Q: What does DFT (PBEsol) give for hexagonal Sc5Ga3 (space group P6_3/mcm)?
A: The formation energy per atom is -0.55 eV atom⁻¹.
In the lab, it shows a formation enthalpy of -475 kJ/mol (give or take 0.021, by high-temperature direct synthesis calorimetry).

Task: estimate the PBE+D3 result for rhombohedral LiCa3OsO6 (space group R-3c).
Answer: cell volume per atom 12.0 A^3/atom
As measured, it has a volume of 12.17 Å³/atom (290 K, diffraction).

Task: estimate the r2SCAN+D4 result for rock-salt TiC (space group Fm-3m).
Answer: shear modulus (isotropic average) 196 GPa, orientation-averaged Young's modulus 473 GPa, Poisson coefficient ν in the isotropic approximation 0.205, C11 541 GPa, C12 130 GPa and C13 130 GPa
As measured, it has a shear modulus of 182 GPa (cubic, polycrystal, 293 K), a Young's modulus of 440 GPa, a Poisson's ratio of 0.188 (298 K), a C11 of 500 GPa (NaCl structure) and a C12 of 113 GPa (cubic, single crystal, 298 K).

Task: estimate the DFT (PBEsol) result for indium antimonide.
Answer: zone-centre transverse optical phonon frequency 173 1/cm
Measurements on it find a zone-centre TO phonon of 22.6 meV (zincblende, Raman spectroscopy).

Task: estimate the r2SCAN+D4 result for orthorhombic palladium diselenide (space group Pbca).
Answer: formation energy per atom -0.34 eV atom⁻¹

Task: estimate the r2SCAN+D3 result for tetragonal Fe2Ge3 (space group P-4c2).
Answer: cell parameter a 5.535 Å and lattice parameter c 8.960 Å
When it is measured, a = 5.585, c = 8.94 Å.

Task: estimate the SCAN result for 1T-titanium disulfide (space group P-3m1).
Answer: cell volume per atom 19.7 A^3/atom
Experiment gives it a volume of 19.14 Å³/atom (diffraction).

Q: What does AM05 give for cubic lithium iodide (space group Fm-3m)?
A: The C33 is 34.7 GPa, the C44 is 14.2 GPa and the C66 is 14.2 GPa.
Experiment gives LiI (Fm-3m) a C44 of 13.5 GPa (rock salt, single crystal).

Q: What does DFT (r2SCAN) give for barite-type lead(II) sulfate (remark: of the electrons alone, at long wavelengths)?
A: The index of refraction (n) is 1.88 and the linear birefringence is 0.0191.
Measurements on it find a refractive index of 1.89 (anglesite, at 589 nm) and a size of the birefringence of 0.017 (anglesite, single crystal, at 589 nm, natural gem crystal).

Task: estimate the RPBE result for scheelite-type barium tungstate (space group I4_1/a).
Answer: highest Γ-point phonon frequency including LO-TO splitting 894 1/cm

Q: What does DFT (PBE) give for CdI2-type palladium ditelluride?
A: The cell volume per atom is 25.3 A^3/atom.
When PdTe2 (P-3m1) is measured, the volume is 23.90 Å³/atom (113 K, diffraction).

Task: estimate the PBE0 result for orthorhombic Eu3Sb4S9 (space group Pnma).
Answer: formation energy per atom -1.06 eV atom⁻¹

Q: What does optB86b-vdW give for orthorhombic GdPt (space group Pnma)?
A: The formation energy per atom is -1.24 eV atom⁻¹.
When GdPt (Pnma) is measured, the formation enthalpy is -218.6 kJ/mol (powder, direct synthesis calorimetry).

Q: What does RPBE give for monoclinic gallium telluride (remark: it relaxed far from the starting structure)?
A: The high-frequency dielectric constant is 6.20.
When GaTe (C2/m) is measured, the electronic permittivity is 6.2.

Q: What does G0W0@r2SCAN give for orthorhombic thallium tetrathiophosphate (space group Pnma) (cell and ions relaxed in r2SCAN+rVV10)?
A: The calculated E_g^dir is 3.12 eV.
As measured, it has a band gap of 2.2 eV (from P K emission and absorption edges, error 0.3 eV, X-ray emission and absorption).

Task: estimate the DFT (r2SCAN) result for orthorhombic lanthanum rhodate.
Answer: formation energy per atom -2.39 eV atom⁻¹